[DFT-r2SCAN] NdLiS2 (space group Cm): volume = 22.9 Å³/atom
[DFT-r2SCAN] Os5CeB4 (space group P2/m): volume = 12.4 Å³/atom
[DFT-r2SCAN] SnLu3C (space group Pm-3m): volume = 21.1 Å³/atom
[DFT-r2SCAN] TiCrBe2 (space group P4/mmm): volume = 11.7 Å³/atom
[DFT-r2SCAN] Ag7Cr2F9 (space group P3): volume = 14.7 Å³/atom
[r2SCAN+D4] PN4H8I (space group P4/nbm): volume = 12.2 Å³/atom; vs measured: volume 12.34 Å³/atom (diffraction)
[r2SCAN+rVV10] YbOI (space group P4/nmm): volume = 22.9 Å³/atom
[DFT-r2SCAN] Al3Zn2AuZr2 (space group Fmm2): volume = 17.0 Å³/atom
[DFT-PBE] U2AsP (space group R-3m): volume = 22.8 Å³/atom
[DFT-PBE] alpha-cristobalite aluminum orthophosphate: volume = 15.8 Å³/atom; vs measured: AlPO4 (P3121): volume 12.89 Å³/atom (diffraction)
[r2SCAN+U] FeKRb2F5 (space group Pmm2): volume = 18.2 Å³/atom
[DFT-PBE] Be3Fe (space group P63/mmc): volume = 8.4 Å³/atom
[r2SCAN+U] Ga2Ni2O5 (space group C2/m): volume = 10.0 Å³/atom
[DFT-r2SCAN] NbSn2LuO6 (space group R3m): volume = 14.7 Å³/atom
[HSEsol] BaSr4O5 (space group R-3m): volume = 17.3 Å³/atom
[DFT-r2SCAN] VThO4F (space group Pnma): volume = 15.8 Å³/atom
[r2SCAN+U] TaNi2Lu3O9 (space group Cc): volume = 12.4 Å³/atom
[r2SCAN+U] VTiF8 (space group P4/mmm): volume = 12.3 Å³/atom
[HSEsol] Cs3Sb2I6Cl3 (space group C2/c): volume = 40.2 Å³/atom
[r2SCAN+rVV10] Os4BaSb12 skutterudite: volume = 24.2 Å³/atom
[r2SCAN+rVV10] AuCsBr2Cl (space group I4/mmm): volume = 31.9 Å³/atom
[DFT-r2SCAN] Be2Pd (space group Pnma): volume = 10.1 Å³/atom
[DFT-r2SCAN] FeNiSr2O6 (space group P4/mmm): volume = 11.0 Å³/atom
[DFT-PBE] TlCe3 (space group Pm-3m): volume = 28.6 Å³/atom; vs measured: volume 31.46 Å³/atom (diffraction)